Calculated properties

CoNiAl2 (P4/mmm), (110) surface, 6.0 Å film | PET-OMat-S (machine-learned potential) | specific surface energy 1.8 J/m²
Sc2AlN3 (Cmc21) | PET-OMat-S (machine-learned potential) | V/N 13 A^3/atom
rhombohedral silver niobium oxide (Ag$_2$Nb$_4$O$_{11}$) (No. 161) | r2SCAN | unit cell dimension a 6.208 Å | unit cell dimension c 37.24 Å; vs observed: c = 37.045 Å
orthorhombic ordered Sn$_{0.5}$Ge$_{0.5}$O$_2$ (No. 65), (100)-oriented surface, 9.7 Å thick film | SevenNet-0 (machine-learned potential) | specific surface energy 1.0 J/m²
2H-ScCuO$_2$, (11$\bar{2}$0)-oriented surface, 8.1 Å thick film | PET-MAD-S 1.6 (machine-learned potential) | specific surface energy 1.3 J/m²
tetragonal NbCo$_2$Al intermetallic (No. 123), (110)-oriented surface, 5.9 Å thick film | PBE | DOS near E$_F$ (about ±0.2 eV) 0.853 states/eV per atom
triclinic manganese rhenium sulfide (MnReS$_4$) (No. 2) | PBE+D3(BJ) (remark: doubtful) | conduction-band effective mass 3.04 m0
Pb4CdSnTe6 (P-3m1), In substituting for Pb (site 2 of 2), 1 in 12 | r2SCAN (remark: doubtful: it includes the strain energy of another functional's geometry) | substitution energy 0.4 eV
orthorhombic calcium zinc oxide (CaZn$_3$O$_4$) (No. 38), (010)-oriented surface, 7.8 Å thick film | WC (remark: doubtful: the cell's symmetry or starting geometry may have kept it from a lower structure) | specific surface energy 2.6 J/m²
Ta2Nb4AsP5 (Cm), neutral Nb vacancy (site 4 of 4), 36-atom cell, from the pure elements | r2SCAN (remark: doubtful) | formation enthalpy 4.1 eV
rhombohedral yttrium oxide (No. 167) | PBE0 | calculated E$_{gap}$ 6.8 eV; vs observed: Y2O3 (Ia-3): band gap 5.6 eV (approximate)
ordered CrI$_{0.5}$ClBr$_{1.5}$, 2D slab | r2SCAN (remark: doubtful) | conduction-band effective mass 5.23 m0
Mn5Si3-type pentatantalum trisilicide, scandium dopant on a tantalum site (8-fold site), sublattice concentration 1/20 | PBEsol | unit cell dimension a 7.474 Å | unit cell dimension c 5.229 Å | mean dopant–neighbour distance over the 8 closest atoms 2.646 Å | per-atom volume change ΔV/V$_0$ 0.319 %
WMo4 (Fmmm), (010) surface, 6.7 Å film | PBEsol | average nearest-neighbor distance ⟨d$_{NN}$⟩ 2.655 Å | film thickness t from the outermost nuclear positions 4.303 Å | shortest interatomic distance 2.648 Å
orthorhombic barium titanate (No. 38), biaxially strained by -1.6% in the (001) plane | PBEsol | unit cell dimension a 3.898 Å | length of lattice vector b 5.593 Å | unit cell dimension c 5.743 Å; vs observed: BaTiO3 (Amm2): a = 3.99, b = 5.669, c = 5.682 Å (diffraction, on the paper's own axes)
orthorhombic niobium tungsten molybdenum selenide (NbWMo$_2$Se$_8$) (No. 25) | LDA | DOS near E$_F$ (about ±0.4 eV) 0.292 states/eV per atom
Bi4O4IBr3 (Pm) | r2SCAN | average distance between Br and its 3 nearest neighbours 3.175 Å | average distance between I and its 3 nearest neighbours 3.298 Å
rhombohedral SnBiSbTe$_4$ (No. 160), 2D slab, thickness 1 layer | PET-MAD-S 1.6 (machine-learned potential) (remark: doubtful: it includes the strain energy of another functional's geometry) | ΔE$_f$ -0.2 eV/atom
monoclinic Ti$_6$GaAl$_5$ intermetallic (No. 12), neutral aluminum vacancy (site 1 of 3), supercell size: 36 atoms, reference: pure elements | PBEsol | formation enthalpy 2.8 eV
Ga2CO (P3m1) | PBEsol+D3(BJ) | DOS near E$_F$ (about ±0.2 eV) 0.120 states/eV per atom
tetragonal zirconium silicate (No. 119), (100)-oriented surface, 9.3 Å thick film | PBEsol | electron affinity χ 2.6 eV
rhombohedral ordered Ge$_{0.125}$Si$_{0.875}$ (No. 160), neutral silicon vacancy (site 6 of 7), supercell of 32 atoms, under germanium-rich conditions | LAK (remark: doubtful: it includes the strain energy of another functional's geometry) | formation enthalpy 4.1 eV
paramelaconite (Cu$_4$O$_3$), neutral oxygen vacancy (site 1 of 2), 28-atom supercell | PBE (remark: doubtful) | net spin magnetization integrated over the cell 2.839 μ_B
tetragonal strontium cobalt manganese oxide (Sr$_2$CoMnO$_5$) (No. 123) | PBE | V/N 13 A^3/atom
trigonal Pt$_2$Al$_3$ intermetallic (No. 164), nickel dopant on a platinum site, sublattice concentration 1/12 | PBEsol | unit cell dimension a 4.186 Å | unit cell dimension c 5.169 Å | mean dopant–neighbour distance over the 11 closest atoms 2.631 Å | per-atom volume change ΔV/V$_0$ -1.103 %
orthorhombic Re$_3$Al intermetallic (No. 63), carbon dopant on an aluminum site, sublattice concentration 1/6 | WC (remark: doubtful: it includes the strain energy of another functional's geometry) | substitution energy 2.7 eV
trigonal TiMo$_3$C$_3$N (No. 156) | MACE-MPA-0 (machine-learned potential) | compression modulus 330 GPa
B3 aluminum arsenide, (110)-oriented surface, 8.1 Å thick film | r2SCAN+rVV10 | electron affinity χ 4.2 eV; vs observed: AlAs (F-43m): electron affinity 3.5 eV (approximate value)
orthorhombic Ti$_4$CN$_3$ (No. 65) | r2SCAN | unit cell dimension a 6.033 Å | length of lattice vector b 8.526 Å | unit cell dimension c 3.010 Å
rhombohedral BiSbSTe$_2$ (No. 160), 2D slab, 2-layer | PBE0@PBE | calculated minimum direct band gap 1.397 eV
rhombohedral ordered Sc$_{0.25}$In$_{0.5}$Ga$_{0.25}$N (No. 166), (11$\bar{2}$0)-oriented surface, 6.4 Å thick film | PBEsol | E$_{vac}$ − E$_F$ 4.7 eV
triclinic manganese bismuth selenide (MnBi$_2$Se$_4$) (No. 2), lead dopant on a bismuth site (7-fold site), sublattice concentration 1/8 | r2SCAN (remark: not the ground state) | substitution energy -0.2 eV